Simulation summary

Within DFT (PBE), Ru3Ti2W [Cmmm] is found to have an a-axis lattice constant of 4.405 Å, a cell parameter along the b axis of 13.23 Å, a c of 3.044 Å, a ρ_calc of 10.91 g/cm3, a mean nearest-neighbour (NN) spacing of 2.666 Å and a minimum distance from Ti to its nearest neighbors of 2.663 Å.
AgAu2Ni [F-43m] was studied in DFT (PBEsol) (remark: doubtful), where its average DOS within approximately ±0.2 eV of the Fermi level equals 0.531 states/eV per atom.
Within SevenNet-l3i5 (machine-learned potential), Ge2Ni7Si2 [P3m1] is found to have a ΔHf of -0.4 eV atom⁻¹.
HfN5Nb2Zr2 [Cm] was studied in DFT (PBE), where its calculated energy gap equals 0.0 eV.
Within r2SCAN meta-GGA, TaNbMo2Al12 [Pmmm] (-3.6% uniaxial strain along [100], other dimensions held) is found to have an average DOS within approximately ±0.4 eV of the Fermi level of 0.323 states/eV per atom, a ΔE vs. the undeformed cell of 15.51 meV/atom and a σ (uniaxial, tension positive) of -9.404 GPa.
AsCd2MgP [P3m1] was studied in DFT-LDA, where its G_VRH equals 25.73 GPa, its VRH-averaged elastic modulus E equals 68.71 GPa, its elastic stiffness coefficient c11 equals 110.6 GPa, its elastic stiffness coefficient c12 equals 65.01 GPa, its elastic stiffness coefficient c13 equals 41.20 GPa and its elastic stiffness coefficient c33 equals 112.1 GPa.
Within optB88-vdW, SSe3Sn4 [Pm] is found to have a calculated lowest direct bandgap of 0.971 eV. When SSe3Sn4 (alloy, Pnma) is measured, the band gap is 0.94 eV (300 K).
CNNbZr [P4mm] (P4mm atomic arrangement with 17% mixed pairs) was studied in optB88-vdW, where its average DOS within approximately ±0.4 eV of the Fermi level equals 0.383 states/eV per atom.
L12 TaIr3 [Pm-3m] was studied in DFT (PBE), where its ρ_calc equals 20.82 g/cm3, its mean nearest-neighbour (NN) spacing equals 2.775 Å, its a-axis lattice constant equals 3.924 Å and its ⟨dNN⟩ (Ta site, 12-fold coordination) equals 2.775 Å. When it is measured, the density is 20.6 g/cm³ (approximate) and a = 3.886 Å (diffraction).
Within r2SCAN meta-GGA, F4MgNi [Cmmm] is found to have a magnetization M of 0.3 μB per atom.
Within r2SCAN meta-GGA, Ag3Pt [Pm-3m] is found to have an average electron speed at the Fermi level of 9.489 10⁵ m/s.
Within DFT (PBE), a sheet of YI3 (on the lattice of BiI3) is found to have a calculated energy gap of 3.2 eV.
Within GW (G0W0 from PBE), anatase titania [I41/amd] is found to have a calculated energy gap of 3.7 eV. Experiment gives TiO2 (I41/amd) a band gap of 3.2 eV (anatase, bulk value).
SSeSn [P3m1] was studied in CHGNet 0.3.0+D3(BJ) (machine-learned potential), where its cell volume per atom equals 23 Å³/atom.
BaO6SrTiZr [Pmmm] (uniaxial strain ε = -1.6% along [010]) was studied in rigid-ion Morse (force field), where its cell volume per atom equals 13 Å³/atom.
Br5ClSb2 [Amm2] was studied in PBE+D3(BJ), where its hole effective mass (harmonic mean over directions) equals 1.370 m_e.